DFT results

Measurements on MnTe2 (Pa-3) find a bulk modulus of 34.6 GPa (high-pressure neutron powder diffraction). Calculations on manganese ditelluride (MnTe2) [P-3m1] with rVV10 yield a bulk modulus K of 36 GPa.
Calculations on a (0 1 0) slab of Ba-Pt-Au-Al compound Ba2PtAuAl4 [Amm2] (t_film = 6.4 Å) with hybrid DFT (HSE06) yield a calculated energy gap of 0.00 eV.
With DFT (r2SCAN), we obtain for Al incorporated on the Hg sublattice (site 2 of 2) in mercury zinc selenide Hg3ZnSe4 [I-42m] (sublattice concentration 1/12) a lattice parameter a of 6.055 angstrom, a c-axis length of 11.99 angstrom, a ⟨d⟩ from the doped site to its 4 NNs of 2.433 angstrom and a lattice volume change on a per-atom basis of -0.596 %.
With WC, we obtain for a (0 1 0) slab of rubidium palladium oxide Rb2PdO2 [Cmc2_1] (t_film = 11.2 Å) (remark: doubtful: it includes the strain energy of another functional's geometry) an E_surf of 0.65 J/m².
Calculations on the (001) surface of BaAu2SiSe4 [I222] (12.4 Å film) with PET-OMAD-S (machine-learned potential) yield an E_surf of 0.24 J/m².
With hybrid DFT (HSE06), we obtain for a CaHSBr(11-20) slab [P6_3mc] (t_film = 10.8 Å) an IP of 6.88 eV.
With BEEF-vdW, we obtain for the Ag-In compound Ag7In6 [R-3m] (remark: doubtful) an electronic DOS in a window of about ±0.4 eV centered on the Fermi energy of 0.356 states/eV per atom.
With r²SCAN+D3(BJ)-ATM, we obtain for Cl incorporated on the S sublattice (site 3 of 4) in AgRb2AsS4 [P-1] (sublattice concentration 1/16) a calculated energy separation between the highest filled and lowest empty states of 0.733 eV.